Crystal & Symmetry & System & Theory & Volume [Å³ per atom] & observed \\
\hline
La4H11F & Cm, no. 8 & - & r2SCAN+D3(BJ) & 12.2 & - \\
KHg2PSe4 & I222 & - & DFT-HSE06 & 28.4 & - \\
CBr4 & Cmc21 & - & optB88-vdW & 27.0 & CBr4 (C2/c): volume = 31.88 Å³/atom (diffraction) \\
Nb4VRh5 & P4/mmm, no. 123 & -1.5% biaxial strain in the (001) plane & DFT-PBEsol & 14.7 & - \\